First-principles data

- C2N2Se3 in Pnma, no. 62: r2SCAN+D3(BJ) cell length a 9.980 Å, unit-cell edge length b 13.39 Å, c 4.414 Å, density 3.253 g/cc, mean nearest-neighbour distance 1.524 Å [lab value: a = 10.14, b = 13.451, c = 4.514 Å (diffraction structure refinement, on the paper's own axes)]
- B3AlNAs3 in P3m1: LDA cell volume per atom 13.2 Å³/atom
- magnesium bismuth oxide (MgBi2O6) in Cmmm, no. 65: r²SCAN heat of formation -1.37 eV per atom
- AsNS2F6 in C2/m, no. 12, at 4 GPa: N12-SX calculated direct gap E_g,dir 3.172 eV
- Cu-Ag-In compound Cu3Ag6In2 in C2/m, no. 12: HSE06 mean density of states in a window of roughly ±0.4 eV centred on E_F 0.246 states/eV per atom
- magnesium rhodium cobalt carbide (MgRhCo2C) in P4/mmm, no. 123: PBEsol cell length a 3.749 Å, c 4.002 Å, density 7.588 g/cc, mean nearest-neighbour distance 2.055 Å, min. C–1NN distance 1.875 Å, distance from carbon to the furthest atom in its first coordination sphere 2.001 Å
- PdGe3P4 in I-42m, no. 121: SG4 cell volume per atom 19.6 Å³/atom
- La2Fe2SiGe3 in P1: r2SCAN+rVV10 (remark: doubtful: it includes the strain energy of another functional's geometry) relative energy vs. Pm ordering 32.95 meV atom⁻¹
- InCrFBrCl in Pmm2, no. 25, spins ferromagnetic: SOGGA mean density of states in a window of roughly ±0.2 eV centred on E_F 0.176 states/eV per atom, spin polarisation in the vicinity of the Fermi level 99.81 %, highest spin moment of any atom 3.649 μ_B
- WRu8 in I4/mmm: r²SCAN density 13.25 g/cc, mean nearest-neighbour distance 2.672 Å, cell length a 8.088 Å, c 3.801 Å, average nearest-neighbor distance at the 12-coordinate Ru site 2.692 Å
- Ta4Te5S3 in Cm: rVV10 cell volume per atom 25.4 Å³/atom
- sodium oxide (Na2O) in I4_1/amd, no. 141: PBEsol photon energy at which the absorption coefficient reaches 10 μm⁻¹ 1.687 eV, 589 nm reflectivity 13.84 %, refractive index at a wavelength of 589 nm 1.918, extinction coefficient at 589 nm 0.624, refractive index at a wavelength of 193 nm 1.190, extinction coefficient at 193 nm 0.569
- Co7Ni5 in Pmm2: HISS (remark: doubtful: the cell isn't fully relaxed) mean density of states in a window of roughly ±0.4 eV centred on E_F 0.277 states/eV per atom, spin polarisation in the vicinity of the Fermi level -21.28 %, highest spin moment of any atom 2.323 μ_B
- Hg2Zn3Se2STe2 in P1, P1 order with 59% unlike pairs: PBEsol heat of formation -0.39 eV per atom
- Rb4TeSSe4 in Cm, no. 8, +2.4% biaxial strain in the (100) plane, other dimensions held: DD-RSH-CAM calculated band gap E_g 2.39 eV
- Ti2InN in P63/mmc, -0.8% biaxial strain in the (10-10) plane: r²SCAN out-of-plane strain ε_⊥ for the (10-10) orientation 0.550 %
- ZrTi2MoN4 in R3m: r²SCAN (remark: doubtful: the average over energy may be far from the value at the Fermi level itself, and can even change the other way) mean density of states in a window of roughly ±0.2 eV centred on E_F 0.440 states/eV per atom
- CuC2N3 in Cmcm, no. 63, +2.4% shear strain between [001] and [100]: rev-vdW-DF2 electron effective mass m* 0.38 m0
- ruthenium cobalt nickel silicide (RuCo2NiSi2) in P3m1, no. 156: r²SCAN (remark: doubtful) G_H 61.65 GPa, Hill-averaged Young's modulus 170.1 GPa, stiffness matrix element C11 363.1 GPa, stiffness matrix element C12 199.6 GPa, stiffness matrix element C13 139.8 GPa, stiffness matrix element C33 425.9 GPa
- niobium tantalum carbide (Nb4TaC4) in I4/m, no. 87: r²SCAN mean density of states in a window of roughly ±0.2 eV centred on E_F 0.333 states/eV per atom
- Cd8SSe7 in P3m1: HSE06 calculated direct gap E_g,dir 1.581 eV
- Co-Pt compound CoPt3 in Pm-3m, no. 221, +2% biaxial strain in the (110) plane: vdW-DF-cx mean density of states in a window of roughly ±0.2 eV centred on E_F 1.505 states/eV per atom, mean magnitude of the group velocity on the Fermi surface 3.011 10⁵ m/s, spin polarisation in the vicinity of the Fermi level -43.12 %, highest spin moment of any atom 1.930 μ_B, strain energy E_s 15.78 meV atom⁻¹, average in-plane stress (tensile positive) 8.673 GPa [lab value: unstrained CoPt3 (Pm-3m): ordered moment = 1.64 μB (for Co, polarized neutron diffraction)]
- Co4LiIn3 in P4/mmm: PET-OMat-S (machine-learned potential) stiffness matrix element C44 58.17 GPa, isotropic Poisson ratio (VRH) 0.345, longitudinal wave velocity of the polycrystalline aggregate 4.271 km/s, transverse sound velocity v_t of the polycrystalline aggregate 2.078 km/s, θ_D from elastic constants 285.9 K
- Fe-Ir compound Fe5Ir in P4/mmm, no. 123: PBEsol+DMFT calculated band gap E_g 0.00 eV